Computed values

magnesium metagermanate (space group P21/m, no. 11), +1.5% [010] uniaxial strain
functional: r2SCAN+D3(BJ)
atomic volume: 12.0 Å³/atom
measured: unstrained MgGeO3 (C2/c): volume 10.88 Å³/atom (293 K, diffraction)

CuHf intermetallic (space group Pm-3m, no. 221)
functional: DFT (LDA)
remark: doubtful
magnetization M: 0.00 μ_B/atom